Simulation summary

MoS2 (molybdenum disulfide), freestanding sheet, bilayer, one layer rotated by 180°, S directly above S by optB86b-vdW → electron affinity (EA) 4.31 eV
Co3GeSi [P-6m2, No. 187], m/n superlattice, m = 1, n = 1 by PBEsol → theoretical bandgap energy 0.00 eV
BiS4SbSn, freestanding sheet, two monolayers in the same orientation, sulfur above antimony by PBE0@PBE (remark: doubtful) → ionization potential 6.28 eV
CsCl-type LiAg [Pm-3m] by r2SCAN → atomic volume 15.5 Å^3/atom [lab value: volume 15.90 Å³/atom (diffraction)]
WSSe, sheet, two layers, parallel, S over Se by r2SCAN+D3(BJ)+SOC → theoretical bandgap energy 0.89 eV
Bi2STe2, freestanding sheet by RPBE+D3 → ionization potential 5.36 eV
PtPdGe2 [Pmc21] by PBE → formation energy -0.46 eV per atom
PtPdTe2SeS [Pm], 2 + 2 superlattice by optB88-vdW → formation energy -0.28 eV per atom
HfTiSe2TeS [P3m1], 1 + 1 superlattice by r2SCAN+D3(BJ) (remark: doubtful) → density of states N(E) averaged over approximately EF ± 0.4 eV 0.178 states/eV per atom
Al2SeTe, freestanding sheet, two monolayers in the same orientation, selenium above aluminum by PBEsol+D3(BJ) (remark: doubtful) → electron affinity (EA) 3.88 eV
Bi2MnTe4, freestanding sheet by rSCAN → electron affinity (EA) 3.97 eV
Ge2S5Sb2, freestanding sheet, bilayer, one layer rotated by 180°, S directly above S by rev-vdW-DF2 → theoretical min. direct gap 0.701 eV
SnSeTe, sheet, two layers, parallel, Te over Se by PBE+D3(BJ) → lattice constant a 3.929 Å, average nearest-neighbor distance ⟨dNN⟩ 2.819 Å, z_max − z_min of the atomic positions 10.54 Å, vertical separation of the two layer centers 7.112 Å
SSeZn2 [P3m1, No. 156], m/n superlattice, m = 4, n = 4 by r2SCAN → orientationally averaged effective hole mass (harmonic average) 0.422 m_0
Ge2Si2Ti2VZr [Pmmm, No. 47], m/n superlattice, m = 2, n = 2 by PBEsol → density of states N(E) averaged over approximately EF ± 0.4 eV 0.634 states/eV per atom
AlGaIn2Sb4 [Pm, No. 6] by PET-OMat-S (machine-learned potential) → G_VRH 21.38 GPa, Young's modulus E in the Hill approximation 54.57 GPa, largest normal-mode wavenumber at the simulation cell's Brillouin-zone center 282.4 1/cm
CuGeO2 [P3m1, No. 156] by PBE → volumetric mass density 5.189 g cm⁻³, average nearest-neighbor distance ⟨dNN⟩ 1.964 Å, lattice constant a 3.490 Å, lattice constant c 5.103 Å, average distance from Ge to its 4 nearest neighbors 2.003 Å
GeO8SiZr2 [I-4, No. 82] by PBE → average electron effective mass 1.58 m_0
Br3I3MgSn2 [P-31m, No. 162], m/n superlattice, m = 2, n = 2 by HSE06@PBE → theoretical bandgap energy 2.10 eV
PbCl2 [P42/mnm] by GLLB-SC → orientationally averaged effective hole mass (harmonic average) 1.260 m_0
CHfNZr [P-6m2, No. 187], m/n superlattice, m = 4, n = 4 by MACE-MPA-0 (machine-learned potential) → atomic volume 12.5 Å^3/atom
Ge4LaY [P6/mmm, No. 191], m/n superlattice, m = 1, n = 1 by r2SCAN → theoretical bandgap energy 0.00 eV
MoSSe, freestanding sheet by PBE+D3(BJ) (remark: doubtful) → ionization potential 5.24 eV
GeSb2S4, sheet, two layers, parallel, S over Sb by LDA → theoretical bandgap energy 0.00 eV
PbBrCl (lead bromochloride) [Cmmm, No. 65], m/n superlattice, m = 1, n = 1 by GLLB-SC → orientationally averaged effective hole mass (harmonic average) 1.156 m_0
TaWN [R-3m], 2 + 2 superlattice by PET-OMat-S (machine-learned potential) → bulk elastic modulus 272 GPa
AsGa4In2PSb4 [P3m1, No. 156], m/n superlattice, m = 2, n = 2 by PBEsol → formation energy -0.13 eV per atom
GaSSbSe2, freestanding sheet, bilayer, 0° twist, Se atop Se by PBE+D3 → theoretical bandgap energy 0.49 eV
InMnO3 [P63/mmc, No. 194] by PBEsol (remark: not the ground state) → atomic volume 11.5 Å^3/atom
FeI2 (iron(II) iodide), freestanding sheet by LDA → total magnetic moment per atom 1.33 Bohr magnetons per atom
O6SSeSr2 [P-1, No. 2], m/n superlattice, m = 2, n = 2 by revPBE+D3(BJ) (remark: doubtful) → average electron effective mass 1.72 m_0
AlGaSe2Te2Tl2 [R3m, No. 160], m/n superlattice, m = 1, n = 1 by LDA → atomic volume 29.2 Å^3/atom